PBEsol gives Au2Ge2BiSb (space group Pm) (+1% uniaxial strain along [001], other dimensions held) a DOS within ~0.2 eV of E$_{F}$ of 0.447 states/eV per atom.
r2SCAN predicts that tetragonal Al1 As1 (space group P4$_{2}$/mnm, no. 136) has a calculated smallest valence-to-conduction band gap at the same k-point of 1.985 eV. Experimentally, Al1 As1 (zincblende, F-43m) has a smallest direct gap of 3.02 eV (300 K, earlier measurement quoted from literature).
HISS predicts that monoclinic Ge2 Lu2 O7 (space group C2/m, no. 12) has a frequency of the lowest Γ-point optical mode (negative values denote imaginary frequencies) of 84.56 cm-1.
PET-OMAD-S (machine-learned potential) gives tetragonal Sc4 Se3 Si1 (space group I4/mmm, no. 139) (+1% uniaxial strain parallel to [100]) a ΔE vs. the undeformed cell of 1.209 meV/atom and a uniaxial normal stress (compression negative) of 1.934 GPa.
HSE06 gives cubic Ga1 Zr3 (space group Pm$\bar{3}$n, no. 223) (in the Ti$_{3}$Ga lattice) a calculated E$_{gap}$ of 0.00 eV.
HSE06 predicts that tetragonal Al6 Ca1 Pd1 (space group P4/mmm, no. 123) (remark: without LO-TO splitting) has a highest optical phonon frequency at Γ of 408 cm-1.
r2SCAN predicts that NbNi2 (space group P6/mmm) (at 12 GPa) has a volume per atom of 12.2 A^3/atom.
LDA predicts that orthorhombic Mn1 Ni5 (space group Cmmm, no. 65) has a magnetic moment of 1.06 μB per atom.
PBEsol gives Ti3Ru (space group Fm-3m) a formation energy of -0.29 eV atom⁻¹.
r2SCAN+D3(BJ)-ATM gives tetragonal Br2 Cl4 Cs2 Te1 (space group I4/mmm, no. 139) an orientationally averaged effective hole mass (harmonic average) of 1.404 mₑ.
optB86b-vdW gives WS (space group I41md) a calculated E$_{gap}$ of 0.00 eV.
r2SCAN gives monoclinic Bi1 Na2 Se1 Te3 Y1 (space group Pm, no. 6) (ε$_{biax}$ = -1% in the (010) plane) a frequency of the lowest Γ-point optical mode (negative values denote imaginary frequencies) of 45.39 cm-1, a mean electronic dielectric constant ε$_{∞}$ of 8.283 and a long-wavelength index of refraction (isotropic average) of 2.878.
vdW-DF-cx predicts that cubic Ba1 Ca1 Fe1 O6 Sr1 (space group F$\bar{4}$3m, no. 216) (remark: doubtful: it includes the strain energy of another functional's geometry) has a formation energy of -2.46 eV atom⁻¹.
rVV10 gives trigonal S8 Ta1 Ti2 W1 (space group P3m1, no. 156) a second-order elastic constant C$_{33}$ of 50.13 GPa, a second-order elastic constant C$_{44}$ of 5.54 GPa and an isotropic Poisson ratio (VRH) of 0.301.
HSE06 predicts that tetragonal Ag3 Ga1 Sr1 (space group I4mm, no. 107) has a formation energy of -0.21 eV atom⁻¹.
HSE06 predicts that rhombohedral Al1 La1 Ni1 Zn1 (space group R3m, no. 160) has a formation energy of -0.46 eV atom⁻¹.